First-principles data

crystal; space group; system; functional; remark; result; experiment
CGe; C2/m; -; HISS; -; calculated E_gap 1.00 eV; -
RhAl3; Pm-3n; -; PET-OMAD-S (machine-learned potential); without LO-TO splitting; highest phonon wavenumber at q = 0 (without LO–TO splitting) 562 1/cm; -
TeS2; C2; -; PET-OMAD-S+D3(BJ) (machine-learned potential); doubtful: it relaxed to a cell whose proportions differ from the given one's by over 8%; cell volume per atom 22.3 Å^3/atom; -
Hf3SnO8; I-42m; under biaxial strain of +3.6% in the (001) plane; r2SCAN; -; calculated E_gap 3.84 eV; -
Cd2MgZn3O6; P1; -; r2SCAN; -; lowest zone-center optical phonon frequency (negative if imaginary) 66.31 1/cm; -
Rh2CuSn; P4/mmm; -; HISS+SOC; -; cell volume per atom 14.4 Å^3/atom; Rh2CuSn (Fm-3m): volume = 14.51 Å³/atom (diffraction)
Cs2AgYCl6; Fm-3m; -; r2SCAN; without LO-TO splitting; highest phonon wavenumber at q = 0 (without LO–TO splitting) 295 1/cm; -
YNiAgZn; R3m; -; vdW-DF-C09; -; calculated E_gap 0.00 eV; -
Tl2SnZn2Te4; C2/m; -; PET-OMAD-S (machine-learned potential); -; lowest zone-center optical phonon frequency (negative if imaginary) 32.34 1/cm; -
Mo3SSe2Te3; P3m1; -; mBEEF; -; electronic DOS in a window of about ±0.2 eV centered on the Fermi energy 0.357 states/eV per atom; -
CdNi2AuN; P4/mmm; -; HSE06; -; cell volume per atom 13.0 Å^3/atom; -
FrIBrCl; R3m; -; r2SCAN; -; "mean electronic dielectric constant ε∞ 3.397; zero-frequency electronic refractive index (directional average) 1.843; birefringence n∥ − n⊥ relative to the optic axis 0.511"; -